DFT results

Crystal	Space group	System	Method	Remark	Result	experiment
rhombohedral MnB$_2$GeO$_6$	R$\bar{3}$, no. 148	AFM, alternating (10$\bar{1}$0) planes	PBEsol	-	net spin moment 0.00 μB per atom	-
tetragonal SnV$_2$	I4/mmm, no. 139	+4.5% biaxial strain in (001), no Poisson relaxation	PET-MAD-S 1.6 (machine-learned potential)	-	energy difference ΔE with respect to the unstrained lattice 59.77 meV per atom; average in-plane stress (tensile positive) 12.33 GPa	-
trigonal ordered Hf$_{0.5}$Ti$_{0.5}$As$_{0.5}$Sb$_{0.5}$	P3m1, no. 156	P3m1 ordering, 25% unlike pairs	HSE12	doubtful: it includes the strain energy of another functional's geometry	energy relative to the ordered P63mc structure -55.02 meV per atom	-
cubic MgCsF$_3$	Pm$\bar{3}$m, no. 221	relaxed from Pm-3m	PET-MAD-S 1.6 (machine-learned potential)	-	formation energy -3.48 eV per atom	-
rhombohedral SnSi$_7$C$_3$Ge$_5$	R3m, no. 160	+0.75% shear deformation between [1$\bar{1}$00] and [11$\bar{2}$0]	HSE06	-	calculated band gap E$_g$ 0.00 eV	-
Cu3Au-type Ir$_3$Sc	-	at 2 GPa	HSE06	-	c$_{44}$ 202.9 GPa; Hill-averaged Poisson ratio 0.272; polycrystalline P-wave velocity 5.251 km s⁻¹; isotropic aggregate V$_S$ 2.937 km s⁻¹; Debye temperature from elastic constants 396.5 K	-
TiPd2	I4/mmm	at 15 GPa	PBEsol	-	density of states within about 0.2 eV of the Fermi energy 0.641 states/eV per atom; mean magnitude of the group velocity on the Fermi surface 3.523 10⁵ m/s	-
Gd2Rh3Al	R-3m	at 5 GPa	HSE06	-	calculated band gap E$_g$ 0.00 eV	-
tetragonal SnAg$_3$Pt$_4$	I4/mmm, no. 139	biaxial ε$_∥$ = +2.4%, (110) plane	r²SCAN	-	average volume per atom 16.9 Å³ per atom	-
CH6N4O4	P21/c	at 8 GPa	PBEsol+D3	-	average volume per atom 6.7 Å³ per atom	CH6N4O4 (P21/c) at ambient pressure: volume 9.09 Å³/atom (296 K, diffraction)
monoclinic Bi$_2$AgF$_8$	C2/m, no. 12	at 5 GPa	mBEEF	-	density of states within about 0.4 eV of the Fermi energy 0.330 states/eV per atom	-
trigonal BiNi$_9$Sb$_2$O$_3$	P$\bar{3}$m1, no. 164	+2.4% shear deformation between [0001] and [1$\bar{1}$00]	PBEsol	-	density of states within about 0.4 eV of the Fermi energy 0.789 states/eV per atom; energy difference ΔE with respect to the unstrained lattice 0.034 meV per atom; stress in shear 0.012 GPa	-
MoPdPt	Cmmm	-	LDA	-	density of states within about 0.2 eV of the Fermi energy 0.805 states/eV per atom	-
tetragonal Ga$_2$RhV$_5$	P$\bar{4}$m2, no. 115	-	MS2	-	reflectivity R(λ = 589 nm) 60.84 %; n at 589 nm 3.374; k at 589 nm 3.916; n at 193 nm 1.345; k at 193 nm 2.173	-
rhombohedral BiTlNaCs	R3m, no. 160	-	r2SCAN+D4	-	average volume per atom 41.5 Å³ per atom	-
orthorhombic In$_3$CdZn$_2$Sr$_3$Ba$_3$	Imm2, no. 44	-	PET-OMAD-S (machine-learned potential)	-	min. optical phonon freq. at Γ (imag. as negative) 25.10 cm⁻¹	-